When copper-site phosphorus in 2H-copper aluminum oxide (1-in-8 replacement) is calculated with PET-OMat-S (machine-learned potential), the substitution energy is 1.08 eV.
When In2MnZr2Se6 (C2/m) is calculated with PBEsol, the formation energy is -0.85 eV per atom.
When tetragonal NbKCsFrO4 (I-4, tetragonal) is calculated with TASK, the mean electron effective mass is 0.64 electron masses.
We ran optPBE-vdW on a neutral lead-on-magnesium antisite (site 3 of 3) in rhombohedral Pb4Mg3S3Se4 (R3m, rhombohedral) (42-atom host supercell, chemical potentials taken from the elemental phases) (remark: doubtful: it includes the strain energy of another functional's geometry) and found that its formation energy is 1.79 eV.
In experiments on bulk V4GaSe8 (cubic lacunar spinel, F-43m), the band gap is 0.17 eV (single crystal, 300 K, infrared reflectivity). When the (001) surface of lacunar spinel V4GaSe8 (F-43m) (15.1 Å film) is calculated with r2SCAN, the calculated band gap is 0.00 eV.
We ran PBEsol on neutral hydrogen in an interstitial position in rhombohedral MgGaInO4 (R3m, rhombohedral) (calculated in a cell of 28 atoms) and found that its calculated widest gap near the Fermi level is 1.849 eV and its calculated gap between filled and empty levels is 0.000 eV.
We ran rVV10 on tellurium-site chlorine (site 3 of 3) in trigonal Pt2TiSe3Te3 (P3m1, trigonal) (1-in-12 replacement) and found that its substitution energy is -0.19 eV.
When silicon-site iron in orthorhombic TiSrSi2O7 (Cmcm, orthorhombic) (1-in-8 replacement) is calculated with r2SCAN+rVV10, the substitution energy is 6.39 eV.
We ran PBEsol on a thin film exposing the (100) face of CuRh2W (t_film ≈ 8 Å, surface ∥ parent {110}_tet, Co replacing the outermost Cu) and found that its mean distance to the nearest neighbour is 2.514 Å, its height between the outermost atoms is 5.827 Å and its distance from a replaced site to the nearest atom of the rest of the film is 2.482 Å.
When hexagonal PdHfAs(10-10) (P-62m, hexagonal) (17.2 Å thick film) is calculated with HSE06, the density of states within about 0.2 eV of the Fermi level is 0.466 states/eV per atom.
When a thin film exposing the (100) face of Ga2Ta4C (~7 Å thick, indexed on the ordered crystal's axes, outermost Ta replaced by Ti) is calculated with r2SCAN, the work function is 4.27 eV.
When gallium-site lithium (site 2 of 3) in orthorhombic Ga4PdPt3Ba2 (C222, orthorhombic) (1-in-12 replacement) is calculated with PBEsol, the substitution energy is 0.41 eV.
We ran MACE-MPA-0 (machine-learned potential) on orthorhombic MoWGeSi3 (Cmcm, orthorhombic) (remark: without LO-TO splitting) and found that its highest zone-center phonon frequency is 380 cm⁻¹.
When a neutral Y vacancy in YRh4Ga2Al (R-3m) (32-atom cell, from the pure elements) is calculated with r2SCAN, the formation energy is 3.05 eV.
We ran PET-MAD-S 1.6 (machine-learned potential) on a neutral tin-on-tungsten antisite (next to 1 S and 5 Se) in monoclinic SnW3S4Se4 (Pm, monoclinic) (24-atom host supercell, chemical potentials taken from the elemental phases) (remark: doubtful: it includes the strain energy of another functional's geometry) and found that its formation energy is 3.41 eV.
When triclinic V5O12 (P1, triclinic) is calculated with HSE06, the calculated gap between filled and empty levels is 2.495 eV and the largest spin moment on one atom is 0.752 μB.
When monoclinic Sn2RbKSO2 (C2/m, monoclinic) is calculated with LDA (remark: doubtful: it includes the strain energy of another functional's geometry), the energy of mixing from KRbSn2O3 and KRbSn2S3 in the R-3m structure is 13.79 meV/atom.
We ran PBEsol on a (100) film of KLiS (about 13 Å thick, with Na for the outermost K) and found that its mean distance to the nearest neighbour is 2.605 Å, its height between the outermost atoms is 10.47 Å and its distance from a replaced site to the nearest atom of the rest of the film is 2.746 Å.
We ran PBEsol on tetragonal MgBaAsF(100) (P4/nmm, tetragonal) (8.7 Å thick film) and found that its ionization potential is 3.76 eV.
When trigonal PdPt2Te6 (P-31m, trigonal) is calculated with SevenNet-0 (machine-learned potential), the formation energy is -0.41 eV per atom.
We ran HSE12 on hexagonal Bi2ZnSr6(10-10) (P-62m, hexagonal) (22.9 Å thick film) (remark: doubtful: it includes the strain energy of another functional's geometry) and found that its surface energy is 0.38 J/m².
We ran r2SCAN on trigonal Cu2IrMg3 (P-3m1, trigonal) and found that its lattice constant a is 4.386 Å and its lattice constant c is 10.77 Å.
When a neutral zirconium-on-aluminum antisite (site 1 of 8) in tetragonal Al12NbZr3 (P4mm, tetragonal) (calculated in a cell of 64 atoms) is calculated with r2SCAN, the mean outward shift of the defect site's first shell of neighbours is 0.040 Å and the largest shift of a host atom is 0.090 Å.
We ran HSE06 on tetragonal Al2BP2As(100) (I-4m2, tetragonal) (9.1 Å thick film) and found that its electron affinity is 4.81 eV.
When Cd3HgGe2Te8 (C2) is calculated with r2SCAN+rVV10, the calculated band gap is 1.29 eV.
When monoclinic Zn2Cd4BeMgTe8 (Cm, monoclinic) is calculated with r2SCAN+SOC (remark: doubtful: it includes the strain energy of another functional's geometry), the formation energy is -0.57 eV per atom.
We ran r2SCAN on orthorhombic Fe2NbZrAs2 (Pmn21, orthorhombic) and found that its density of states within about 0.4 eV of the Fermi level is 0.658 states/eV per atom.
When hexagonal AuIr2Y3Mg3(10-10) (P-62m, hexagonal) (19.1 Å thick film) is calculated with HSE06, the work function is 2.96 eV.
We ran rMS-RPBEl on the (11-20) surface of NbTi2SiC4 (P3m1) (6.5 Å film) and found that its work function is 3.23 eV.
We ran LDA on tetragonal InHfSc2(110) (P4/mmm, tetragonal) (9.2 Å thick film) and found that its density of states within about 0.2 eV of the Fermi level is 1.208 states/eV per atom.
We ran SevenNet-l3i5 (machine-learned potential) on rhombohedral Al2Y4La(10-11) (R-3m, rhombohedral) (13.5 Å thick film) and found that its surface energy is 0.46 J/m².
When a neutral silver-on-zinc antisite in trigonal Al6ZnAg3 (P-3m1, trigonal) (calculated in a cell of 40 atoms) is calculated with r2SCAN, the mean outward shift of the defect site's first shell of neighbours is 0.022 Å and the largest shift of a host atom is 0.044 Å.